formula & space group & system & method & remark & result & expt. \\
\hline
PbCu2GeO4 & I222, #23 & - & SCAN0 & - & calculated smallest direct gap 3.361 eV & - \\
HgSnF6 & R-3, #148 & using the HgVF6 cell parameters & QSGW & - & calculated smallest direct gap 7.505 eV & - \\
gallium antimonate (GaSbO4) & C2/m, #12 & - & r2SCAN meta-GGA & - & calculated smallest direct gap 2.247 eV & - \\
Cu2SiSe3 & Cc, #9 & (010) in-plane biaxial strain of +2.25% & AM05 & - & calculated smallest direct gap 0.343 eV & - \\
Y3GaO6 & R3 & - & r2SCAN meta-GGA & - & calculated smallest direct gap 5.030 eV & Y3GaO6 (Cmc21): band gap 5.49 eV (powder, UV-visible absorption) \\
CH2ClI & Pna2_1, #33 & (001) in-plane biaxial strain of -0.5% & DFT-LDA & - & calculated smallest direct gap 3.466 eV & - \\
Al3InP4S12Se4 & P1, #1 & - & GGA-PBEsol & - & calculated smallest direct gap 1.950 eV & - \\
K4CuAgSbBi & Cm, #8 & +1.5% strain along [001], no Poisson relaxation & ωB97X & - & calculated smallest direct gap 5.571 eV & - \\
BaGe3Te4 & Pm, #6 & (100) in-plane biaxial strain of +0.75% & B3LYP & - & calculated smallest direct gap 1.443 eV & - \\
fergusonite lanthanum niobate & - & [100], [010] shear strain component = +1.5% & HSE06 hybrid DFT & - & calculated smallest direct gap 5.518 eV; hole mass (harmonic mean over directions) 1.712 m_e; energy relative to the unstrained cell 0.283 meV/atom; shear stress 0.397 GPa & unstrained LaNbO4 (monoclinic fergusonite, C2/c): band gap 4.35 eV (powder, UV-vis diffuse reflectance) \\
NaLi2Rh3Se6 & R-3, #148 & - & optB88-vdW & - & calculated smallest direct gap 0.780 eV & - \\
SrCaMg4Al4N8 & P1, #1 & - & r2SCANh & - & calculated smallest direct gap 3.779 eV & - \\
beta-berlinite (aluminium phosphate) & - & (0001) in-plane biaxial strain of -1% & HSE06@PBE & - & calculated smallest direct gap 7.489 eV & - \\
As2Te3 & Pnma & - & HSE06+D3(BJ) & doubtful & calculated smallest direct gap 0.686 eV & As2Te3 (monoclinic, C2/m): band gap 1.0 eV (0 K) \\
krypton (Kr) & Fm-3m, #225 & - & LDA+SOC & - & calculated smallest direct gap 6.556 eV & Kr (solid, Fm-3m): band gap 11.7 eV \\
Mg2AlBiO6 & R3 & - & HSE06 hybrid DFT & - & calculated smallest direct gap 3.014 eV; median energy of the optical transitions 8.877 eV & - \\